PBEsol predicts that orthorhombic NbTa5C6 [Pmmm] ((001) plane strained biaxially by +1.5%) has a volume of 11.2 Å³/atom.

PBE gives monoclinic NiZr2P [P21/m] ((001) plane strained biaxially by +1.6%) a volume of 17.1 Å³/atom.

PET-OMat-S (machine-learned potential) predicts that trigonal Mo2NbTaC2 [P3m1] (ordered P3m1 structure with 30% unlike-atom pairs) has a volume of 13.3 Å³/atom.

Tersoff (force field) gives orthorhombic SiC [Imm2] (remark: doubtful: it relaxed to a cell whose proportions differ from the given one's by over 8%) a volume of 10.4 Å³/atom. When SiC (51-layer polytype, R3m) is measured, the volume is 10.34 Å³/atom (diffraction).

PBE+D3(BJ) predicts that trigonal Al4Se3S [P3m1] has a volume of 23.7 Å³/atom.

SevenNet-l3i5 (machine-learned potential) gives Hf2ZrNbO8 [Pmm2] (+0.75% biaxial strain in the (001) plane) a volume of 11.6 Å³/atom.

BLYP predicts that Ta3Ga [Pm-3n] has a volume of 18.1 Å³/atom.

PBE gives RbCaScN2 [P-4m2] a volume of 24.3 Å³/atom.

PET-MAD-S 1.6 (machine-learned potential) gives trigonal MoNbN2 [P-3m1] ((0001) plane strained biaxially by -3%) a volume of 9.9 Å³/atom.

PBEsol gives tetragonal Hf2LaKO6 [P4/mmm] a volume of 13.6 Å³/atom.

PBEsol gives trigonal Al6Cu2AgCo [P3m1] a volume of 14.9 Å³/atom.

GFN1-xTB (tight binding) predicts that GaN has a volume of 13.0 Å³/atom. As measured, it has a volume of 11.52 Å³/atom (diffraction).

PBEsol+D3(BJ) predicts that clinocervantite (SbO2) (under uniaxial strain of +0.8% in the [001] direction) has a volume of 12.6 Å³/atom. In experiments on unstrained SbO2 (C2/c), the volume is 12.66 Å³/atom (diffraction).

r²SCAN gives orthorhombic Cu8SbAs3 [Amm2] ((010) plane strained biaxially by +0.5%) a volume of 14.6 Å³/atom.

CHGNet 0.3.0 (machine-learned potential) gives trigonal ZnMgTe2 [P3m1] ((11-20) plane strained biaxially by +1.5%) a volume of 32.1 Å³/atom.

rev-vdW-DF2 gives trigonal W2SeTe3 [P3m1] a volume of 24.9 Å³/atom.